Formula	Space group	Case	Functional	Remark	Result	observed
orthorhombic Hf₂NiCu	Amm2	+1.6% biaxial strain in the (010) plane	DFT (PBEsol)	doubtful	mean biaxial stress (tension positive) 3.017 GPa	-
monoclinic HfPtSe₄	C2/m	-2% biaxial strain in the (100) plane	rev-vdW-DF2	-	atomic volume 23.0 Å³/atom	-
tetragonal Co₂Ni₃Si₁₀	I4/mmm	-2.25% biaxial strain in the (001) plane	DFT (PBEsol)	-	density of electronic states g(E) within roughly 0.4 eV on either side of the Fermi level 0.171 states/eV per atom; strain-induced change in total energy 9.699 meV/atom; mean biaxial stress (tension positive) -5.643 GPa	-
monoclinic ordered MoS₀.₅Se₀.₅Te	Cm	+2.25% shear strain between [100] and [010]	rVV10	doubtful: the k-points may have missed a band edge, or a crossing of bands	average electron effective mass 0.74 m0	-
orthorhombic Ba₄Ti₃O₁₀	Cmce	at 9 GPa	B3LYP	-	calculated E_gap 3.63 eV	-
orthorhombic ordered Mg₀.₂₅Zn₀.₇₅Se	Pmm2	-	PBE+D3(BJ)	without LO-TO splitting	highest optical phonon frequency at Γ 320 1/cm	-
CdZnW2O8	P2	-3% biaxial strain in the (010) plane	HSE06@PBE	-	calculated E_gap 4.55 eV	-
orthorhombic SnZn₂O₃	Imm2	-	DFT (PBE)	-	atomic volume 14.5 Å³/atom	-
tetragonal Rb₂Mg₂SbBi	P4mm	-1% uniaxial strain along [001]	DFT (PBE)	-	strain-induced change in total energy 0.258 meV/atom; uniaxial stress (+ tensile, − compressive) -0.220 GPa	-
InGa3AlAs5	Imm2	Imm2 order with 20% unlike pairs	GFN1-xTB (tight binding)	-	atomic volume 23.7 Å³/atom	-
YInN2	I41/amd	-	DFT (PBE)	-	minimum optical phonon frequency ω_min at the Γ point (imaginary modes negative) 111.5 1/cm	-
BaSrZr2O6	P4/mmm	-	PBE0@PBE	-	calculated E_gap 5.78 eV	-
hexagonal La₅Sb₃	P6₃/mcm	-	DFT (PBE)	doubtful: it includes the strain energy of another functional's geometry	ΔHf -0.98 eV/atom	formation enthalpy -853.7 kJ/mol (300 K, direct-reaction isoperibol calorimetry)
orthorhombic Al₄NAs₃	Pmm2	-	GFN1-xTB (tight binding)	-	VRH shear modulus G 30.29 GPa; isotropic Young's modulus in the Voigt–Reuss–Hill (VRH) scheme 79.32 GPa; Hill-averaged Poisson ratio 0.309; theoretical Vickers hardness (Hv, empirical model) 4.574 GPa; polycrystalline longitudinal elastic wave velocity vl 5.330 km/s; aggregate shear-wave velocity VS 2.801 km/s	-
tetragonal Mn₆IrNiN₂	P4/mmm	-	DFT-LDA	-	lattice constant a 3.657 Å; c lattice constant 7.304 Å; calculated density 10.35 g/cc; average nearest-neighbor distance ⟨dNN⟩ 1.972 Å; shortest bond length from Ni to its first coordination sphere 2.586 Å; longest Ni–neighbour distance in the first coordination sphere 2.590 Å	-
wurtzite GaP	-	+0.75% biaxial strain in the (0001) plane	DFT (PBEsol)	-	average electron effective mass 0.17 m0	GaP (F-43m): electron mass 0.25 m_e (n-type, cyclotron mass, B along [100], pulsed-field cyclotron resonance)
HfZrTiN3	P3m1	-3% biaxial strain in the (0001) plane	DFT (PBEsol)	-	strain perpendicular to the (0001) plane 2.591 %	-
orthorhombic CdPb₃STe₃	Pmm2	-	r²SCAN+rVV10	-	average electron effective mass 0.45 m0	-
chalcopyrite AgGaS₂	-	-	CHGNet 0.3.0 (machine-learned potential)	without LO-TO splitting	highest optical phonon frequency at Γ 272 1/cm	highest zone-centre phonon 368 cm⁻¹ (a transverse E mode)
tetragonal Mo₆PtAl	P4̄m2	-1.5% uniaxial strain along [100]	DFT (PBE)	-	calculated E_gap 0.00 eV	-
hexagonal BaVS₃	P6₃/mmc	-	DFT (PBEsol)	-	ΔHf -1.45 eV/atom	-
P2O5	Fdd2	-	DFT (PBE)	doubtful: it includes the strain energy of another functional's geometry	ΔHf -1.86 eV/atom	formation enthalpy -3096 kJ/mol for P4O10 (orthorhombic, 298 K)
monoclinic ordered Mg₀.₇₅Zn₀.₂₅O	C2/c	-	MACE-MPA-0 (machine-learned potential)	-	atomic volume 9.8 Å³/atom	-
trigonal TiZr₂S₃Se₃	P3m1	-	DFT (PBEsol)	doubtful: the gap is so narrow that the bands may be crossed or inverted	calculated E_gap 0.05 eV	-
AgTaO3	R-3c	+0.75% uniaxial strain along [0001]	PET-MAD-S 1.6 (machine-learned potential)	-	atomic volume 12.1 Å³/atom	unstrained AgTaO3 (R3c): volume 12.10 Å³/atom (diffraction)
Rb5Sr2As3	I4/mmm	-	MACE-MPA-0 (machine-learned potential)	-	minimum optical phonon frequency ω_min at the Γ point (imaginary modes negative) 32.08 1/cm	-
Fe3CoNi2	C2/m	-	SevenNet-0 (machine-learned potential)	-	minimum optical phonon frequency ω_min at the Γ point (imaginary modes negative) 68.01 1/cm	-
cubic PbHfO3	Pm-3m	-	CHGNet 0.3.0 (machine-learned potential)	-	atomic volume 14.3 Å³/atom	PbHfO3 (Pbam): volume 14.10 Å³/atom (100 K, diffraction)
trigonal TaNbC	P3m1	+4.5% biaxial strain in the (10-10) plane, other dimensions held	PET-OMat-S (machine-learned potential)	-	strain-induced change in total energy 86.12 meV/atom; mean biaxial stress (tension positive) 19.65 GPa	-
rhombohedral SiC	R3̄m	-	DFT (PBE)	-	lattice constant a 3.097 Å; c lattice constant 16.03 Å; calculated density 3.001 g/cc; average nearest-neighbor distance ⟨dNN⟩ 1.761 Å; shortest bond length from C to its first coordination sphere 1.613 Å; longest C–neighbour distance in the first coordination sphere 1.613 Å	SiC (6H, P63mc): density 3.211 g/cm³ (theoretical full density)
ZrTi2N3	Immm	-3% uniaxial strain along [010]	PET-MAD-S 1.6 (machine-learned potential)	-	atomic volume 10.3 Å³/atom	-
Cs4SnS4	P-43m	-	DFT (PBEsol)	doubtful	direction-averaged hole mass mh (harmonic mean) 2.469 m0	-